{"formula": "Pt3Cd4", "sg": "C2/m", "xc": "PET-OMat-S (machine-learned potential)", "volume per atom [Å3/atom]": 21.0}
{"formula": "rhombohedral BiSbS3", "sg": "R3m", "xc": "PBE+D3(BJ)", "C33 [GPa]": 40.69, "C44 [GPa]": 23.83}
{"formula": "Pb3ZrTi2O9", "sg": "Pmm2", "xc": "DFT (r2SCAN)", "computed bandgap energy [eV]": 2.42}
{"formula": "hcp Rh", "case": "+1% uniaxial strain along [0001]", "xc": "DFT (r2SCAN)", "computed bandgap energy [eV]": 0.00, "measured": "unstrained Rh (Fm-3m): band gap 0 eV (a metal, no gap)"}
{"formula": "orthorhombic iron cobalt boride FeCoB", "sg": "Amm2", "case": "+1.5% uniaxial strain along [100]", "xc": "DFT-PBE", "lattice constant a [Å]": 7.203, "cell parameter along the b axis [Å]": 4.196, "c [Å]": 7.062, "calculated density [g/cm³]": 7.816, "mean nearest-neighbor separation [Å]": 2.099, "minimum first-shell distance around Fe [Å]": 2.143}
{"formula": "orthorhombic Pb4SSe3", "sg": "Pmmm", "xc": "revPBE", "remark": "doubtful", "conduction-band effective mass [m0]": 0.15}
{"formula": "rutile GeO2", "case": "+2.4% biaxial strain in the (001) plane", "xc": "DFT (r2SCAN)", "lowest optical phonon frequency at Γ (imaginary shown as negative) [cm^-1]": 175.3}
{"formula": "AgMo3", "sg": "Pm-3m", "xc": "EAM (force field)", "lowest optical phonon frequency at Γ (imaginary shown as negative) [cm^-1]": 130.8}
{"formula": "tetragonal hafnium gold germanide HfAuGe", "sg": "I4/mmm", "xc": "PET-MAD-S 1.6 (machine-learned potential)", "remark": "without LO-TO splitting", "highest phonon wavenumber at q = 0 (without LO–TO splitting) [cm^-1]": 217}
{"formula": "tetragonal strontium lead titanium oxide SrPbTi2O6", "sg": "I-42m", "case": "+3% biaxial strain in the (001) plane", "xc": "DFT-PBEsol", "lattice constant a [Å]": 5.683, "c [Å]": 7.681, "calculated density [g/cm³]": 6.513, "mean nearest-neighbor separation [Å]": 2.123, "minimum first-shell distance around O [Å]": 1.920, "longest O–X distance (X = first-shell neighbor) [Å]": 2.010}
{"formula": "trigonal Hf2Zr3S7Se3", "sg": "P3m1", "case": "-1.5% biaxial strain in the (0001) plane", "xc": "rev-vdW-DF2", "E_strained − E_unstrained [meV atom⁻¹]": 5.292, "avg. in-plane stress (+ = tension) [GPa]": -2.428}
{"formula": "trigonal CuB2I8", "sg": "P-3m1", "xc": "PBE+D3(BJ)", "formation enthalpy [eV atom⁻¹]": -0.15}
{"formula": "orthorhombic NiGe", "sg": "Pnma", "case": "-1% biaxial strain in the (010) plane", "xc": "rev-vdW-DF2", "computed bandgap energy [eV]": 0.00}
{"formula": "monoclinic PtNiGeSi", "sg": "Pm", "case": "at 5 GPa", "xc": "DFT (LDA)", "volume per atom [Å3/atom]": 13.4}
{"formula": "trigonal Zn4SSe2Te", "sg": "P3m1", "case": "+1.6% biaxial strain in the (0001) plane", "xc": "revPBE", "conduction-band effective mass [m0]": 0.12}
{"formula": "rhombohedral barium aluminum hafnium oxide BaAl2HfO6", "sg": "R3", "xc": "PET-OMat-S (machine-learned potential)", "C44 [GPa]": 57.76, "Poisson's ratio (Voigt–Reuss–Hill average)": 0.251, "speed of sound (longitudinal, polycrystalline) [km s⁻¹]": 6.146, "S-wave velocity of the polycrystalline material [km s⁻¹]": 3.544, "Debye temperature from elastic constants [K]": 518.5}